AuP3Si2 in No. 36 by HSEsol -> static εr 14.4
HfSi (hafnium silicide) in No. 216 by HSE06+D3 -> E_form 0.64 eV per atom [lab value: HfSi (Pnma): formation enthalpy -34 kcal/mol (298 K, listed as formation energy)]
ScNb3O6 (scandium niobium oxide) in No. 189 by r2SCANh -> theoretical minimum direct band gap 2.02 eV, theoretical SOC-corrected band gap 1.46 eV, D_calc 5.85 g/cm3, formation energy with respect to competing phases 21 meV atom⁻¹
BaPbMg3F10 in C2/m by r²SCAN -> net spin moment 0.00 μB/atom
CaSc4O6 (calcium scandium oxide) in No. 63 by r2SCAN, from the optical spectrum -> ωp,intra 2.92 eV
beta-MgMoO4 by r2SCAN with independent particles and HSE06's gap, at long wavelengths -> long-wavelength birefringence in the independent-particle approximation 0.033, long-wavelength refractive index (IPA) 1.94 [lab value: refractive index 1.83 (powder, at 589 nm, middle principal value, grain immersion in white light)]
ZnGa4Se5 (zinc gallium selenide) in No. 164 by HSE06+D3 -> net spin moment 0.00 μB/atom
LaOs2B2 in Fddd by r²SCAN -> E_form -0.52 eV per atom